Computed values

HSE06 predicts that the AlBAs₂(112̄0) surface in R3m (5.5 Å film) has a calculated Eg^dir of 1.169 eV.
r²SCAN gives the CdCl₂(001) surface in Pnnm (3.9 Å film) a calculated Eg^dir of 4.025 eV. Experiment gives bulk CdCl2 (R-3m) a band gap of 6.4 eV (single crystal, near-normal-incidence reflectance).
HSE03 gives the Cu₂O(111) surface in Pn3̄m (4.9 Å film) a calculated Eg^dir of 1.794 eV. Experimentally, bulk Cu2O (cubic, Pn-3m) has a band gap of 2.17 eV (298 K).
PBEsol predicts that CdZnNa₄S₄ in I222 has a calculated Eg^dir of 1.999 eV.
PBEsol predicts that a (010) film of SrCaH4 (about 14 Å thick (on the ordered crystal's own axes)) has a calculated Eg^dir of 2.774 eV.
HSE06 gives BiSbTe₃ in R3m a calculated Eg^dir of 0.319 eV.
GLLB-SC gives the (10-10) surface of wurtzite MgTe in P63mc (12.0 Å film) a calculated Eg^dir of 4.603 eV. In the lab, bulk MgTe (β, wurtzite, P63mc) shows a band gap of 3.49 eV (direct).
PBEsol+D3 gives a sheet of GeS₂ in P4₂/nmc (1 layer) a calculated Eg^dir of 1.615 eV.
HSE06@PBE predicts that the wurtzite ZnO(101̄0) surface (5.7 Å film) has a calculated Eg^dir of 2.955 eV. When bulk ZnO (wurtzite, P63mc) is measured, the band gap is 3.2 eV.
PBEsol predicts that the ordered PbS₀.₈Se₀.₂(010) surface in Immm (11.9 Å film) has a calculated Eg^dir of 1.040 eV.
PBE gives the GaBSb₂(112̄0) surface in R3m (8.1 Å film) a calculated Eg^dir of 0.657 eV.
HSE06@PBE gives a (010) film of GaAl2As3 (about 12 Å thick ({110} on the underlying cubic axes)) a calculated Eg^dir of 2.110 eV.
HSE06 gives the wurtzite AlAs(101̄0) surface (10.3 Å film) a calculated Eg^dir of 2.388 eV. As measured, bulk AlAs (cubic, F-43m) has a smallest direct gap of 2.95 eV.
HSE06@PBE predicts that the zinc-blende GaAs(110) surface in F4̄3m (10.2 Å film) has a calculated Eg^dir of 1.697 eV. In the lab, bulk GaAs (cubic, F-43m) shows a band gap of 1.4 eV (298 K).
HSE06 gives In₆SbAs₂P₃ in P31m a calculated Eg^dir of 0.571 eV.
HSE03 predicts that Ba2Sn in Pnma has a calculated Eg^dir of 0.226 eV.
PBEsol gives anatase (TiO₂) a calculated Eg^dir of 2.440 eV. Measurements on it find a smallest direct gap of 3.98 eV (anatase, experiment quoted from earlier work).
PBE+D4 predicts that the (0001) surface of hexagonal La2O3 in P-3m1 (6.2 Å film) has a calculated Eg^dir of 3.948 eV. In experiments on La2O3 (C-form, Ia-3), the optical gap is 5.6 eV (film, onset of strong absorption, UV absorption edge).
PBE+D3 predicts that the (001) surface of strontianite (SrCO3) in Pnma (17.0 Å film) (remark: doubtful) has a calculated Eg^dir of 4.311 eV.
PBE predicts that BaSrCuO2Br in R3m has a calculated Eg^dir of 2.576 eV.
HSE06@PBE gives the Al₂SiO₅(001) surface in Cmcm (13.6 Å film) a calculated Eg^dir of 6.890 eV. Measurements on bulk Al2SiO5 (Pnma) find a band gap of 9.1 eV (single crystal, XPS valence edge plus core-level electron energy loss onset).
HSE06@PBE predicts that the PdF₄(100) surface in I4₁md (6.6 Å film) has a calculated Eg^dir of 1.335 eV.
PBEsol gives the (100) surface of In5P2As2Sb in I-4m2 (6.5 Å film) (remark: doubtful: the gap is so narrow that the bands may be crossed or inverted) a calculated Eg^dir of 0.649 eV.
HSE06@PBE gives ordered GaTe₀.₅Se₀.₅ in P6₃mc a calculated Eg^dir of 1.068 eV. When GaTe0.5Se0.5 (alloy, monoclinic, C2/m) is measured, the band gap is 1.8 eV (nanostructure, photoluminescence).
HSE06@PBE predicts that a sheet of PbBr₂ in P3m1 (1 layer) has a calculated Eg^dir of 4.025 eV. When bulk PbBr2 (Pnma) is measured, the band gap is 4.23 eV (from exciton spectrum).
PBEsol gives the zinc-blende BAs(110) surface (10.1 Å film) a calculated Eg^dir of 1.528 eV. Experiment gives bulk BAs (F-43m) a smallest direct gap of 4.12 eV (298 K, ellipsometry).
PBE predicts that the AlGaNP(112̄0) surface in P3m1 (3.5 Å film) has a calculated Eg^dir of 2.510 eV.
HSE06 gives a (0001) film of GaBa₃N₃ (about 8 Å thick (on the ordered crystal's own axes), with In for the outermost Ga) a calculated Eg^dir of 1.618 eV.
PBE+D3(BJ) predicts that a sheet of HfNCl in Pmmn (2 layers) has a calculated Eg^dir of 2.185 eV. Experimentally, bulk HfNCl (R-3m) has a smallest direct gap of 4.0 eV (powder, optical spectroscopy).
PBE predicts that the hexagonal WO₃(112̄0) surface in P6/mmm (12.4 Å film) has a calculated Eg^dir of 0.444 eV. In experiments on bulk WO3 (P21/c), the smallest direct gap is 3.5 eV (direct optical gap, photoelectrochemical).
HSE06 gives BiPTa₂O₄S₄ in Cm a calculated Eg^dir of 3.188 eV.
HSE06@PBE predicts that a (100) film of TaPO₅ (about 10 Å thick (on the ordered crystal's own axes), with S for the outermost O) has a calculated Eg^dir of 2.824 eV.